DFT results

Task: estimate the GGA-PBEsol result for orthorhombic Na2Mg2CSe (#25).
Answer: volume 22 Å³ per atom

Experimentally, unstrained Bi2O2Se (I4/mmm) has a volume of 18.49 Å³/atom (diffraction).
Task: estimate the PET-OMat-S (machine-learned potential) result for Bi2O2Se (I4/mmm) (+1.5% uniaxial strain along [001]).
Answer: volume 19 Å³ per atom

Experimentally, NaNbO3 (Pm-3m) has a volume of 12.24 Å³/atom (diffraction).
Task: estimate the GGA-PBEsol result for NaNbO3 (Pm-3m).
Answer: volume 12 Å³ per atom

Task: estimate the GGA-PBE result for Mg2GeZnO4 (R3m).
Answer: volume 11 Å³ per atom